crystal & space group & case & functional & remark & calculated bandgap energy [eV] & expt. \\
\hline
Ta$_5$Cr & C2/m & +2% uniaxial strain along [001], other dimensions held & HSEsol & - & 0.0 & - \\
triclinic La$_2$W$_2$O$_9$ & - & - & r²SCAN & - & 3.4 & - \\
BeHgSn2As4 & I-4 & - & Hartree-Fock & - & 5.9 & - \\
Ti2NbAu & P4/mmm & - & r²SCAN & - & 0.0 & - \\
AlSiP & P3m1 & - & B3LYP & - & 2.5 & - \\
Ga$_5$P$_2$As$_2$Sb & R3m & - & PBEsol0+SOC & - & 1.0 & - \\
Be$_4$TeO$_7$ & F-43m & - & GGA-PBEsol & doubtful: two programs disagree under PBEsol & 1.4 & - \\
RbBe$_2$BO$_3$F$_2$ & R32 & - & M06-SX & - & 8.4 & optical gap = 7.75 eV (UV absorption edge) \\
CSi$_7$ & I-42m & - & mTASK & - & 1.0 & - \\
RuPt & P-3m1 & on the lattice of RuNi & HSE & - & 0.0 & - \\
Sc$_2$InN$_3$ & I4/mmm & +1.5% biaxial strain in the (001) plane & HLE17 & - & 1.0 & - \\
CaZn$_2$SO$_6$ & R-3 & - & HSE & - & 4.7 & - \\